r2SCAN+rVV10 predicts that tetragonal PuSb (plutonium monoantimonide) in P4/mmm, tetragonal has a volume of 26.8 Å³ per atom. In the lab, PuSb (Fm-3m) shows a volume of 30.15 Å³/atom (diffraction).
r²SCAN gives orthorhombic intermetallic Mg8RuIr2 in Immm, orthorhombic a quadrupole coupling size (Ir) of 330 MHz and a highest NQR line (Ir) of 169 MHz.
r²SCAN predicts that tetragonal intermetallic Sr2AuSn in P4/mmm, tetragonal has a field gradient Vzz (Au) of 2.68 ×10²¹ V/m² and a field gradient's asymmetry (Au) of 0.00.
r2SCAN with spin–orbit coupling predicts that orthorhombic intermetallic Ni5RhCu2 in Immm, orthorhombic has an orbital moments (spins along a, Rh) of 0.048 μB.
r²SCAN gives cubic intermetallic CoPt6Cu in Fm-3m, cubic an electrons per atom (filled shells, Co 3d) of 7.5, a band centre from the Fermi level (filled shells, Co 3d) of -2.81 eV, an electrons per atom (filled shells, Pt 5d) of 9.0, a band centre from the Fermi level (filled shells, Pt 5d) of -3.53 eV, an electrons per atom (filled shells, Cu 3d) of 9.7 and a band centre from the Fermi level (filled shells, Cu 3d) of -2.20 eV.
r²SCAN gives tetragonal intermetallic FeRuAl2 in I4/mmm, tetragonal a volume of 13.1 Å³ per atom.
r2SCAN with HSE06 band edges gives nitrogen on the oxygen site in rhombohedral Sr2O(CN2) in R-3m, rhombohedral (at the allowed chemical potentials that minimize its formation energy) a formation energy with Fermi level at valence band top (charge 0) of 0.95 eV.
r2SCAN with HSE06 band edges gives interstitial titanium in tetragonal ordered Hf0.5Ti0.5O2 in I41/a, tetragonal (at the allowed chemical potentials that minimize its formation energy) (remark: further charges may be stable) a formation energy with Fermi level in mid gap of -1.47 eV.
r2SCAN with spin–orbit coupling predicts that orthorhombic intermetallic CoAgZn6 in Pmm2, orthorhombic has a magnetic anisotropy constant of 0.0060 MJ/m³ and a magnetic anisotropy energy of 0.0041 meV per magnetic atom.
r2SCAN with HSE06 band edges gives a niobium-site vacancy in ilmenite LN a transition level above valence band (0/-2) of 2.75 eV and a transition level below conduction band (0/-2) of 2.75 eV.
r²SCAN gives YRuPtSi2 in I-4m2 a field gradient Vzz (Pt) of 3.70 ×10²¹ V/m², a field gradient's asymmetry (Pt) of 0.00, a field gradient Vzz (Si) of -1.49 ×10²¹ V/m² and a field gradient's asymmetry (Si) of 0.26.
r²SCAN gives cubic CoFeCr4S8 (cobalt iron chromium sulfide) in F-43m, cubic a cohesive energy of 4.29 eV/atom and a density of 3.92 g/cm³.
HSE06 with spin–orbit coupling predicts that tetragonal Ti3Pt4Sb4 (titanium platinum antimonide) in I-42m, tetragonal has a undoped conductivity over relaxation time (600 K) of 1.7e-05 ×10¹⁸ per Ω m s.
r2SCAN with HSE06 band edges gives a molybdenum-for-vanadium substitution in indium vanadate-V (at the allowed chemical potentials that minimize its formation energy) (remark: further charges may be stable) a formation energy with Fermi level in mid gap of -0.96 eV.
r2SCAN+U gives triclinic BaLa3Ti4O12 (barium lanthanum titanium oxide) in P1, triclinic an energy of formation of -3.53 eV per atom.
r²SCAN gives tetragonal intermetallic SrHg2In2 in I4/mmm, tetragonal a field gradient Vzz (Hg) of -9.38 ×10²¹ V/m² and a field gradient's asymmetry (Hg) of 0.00.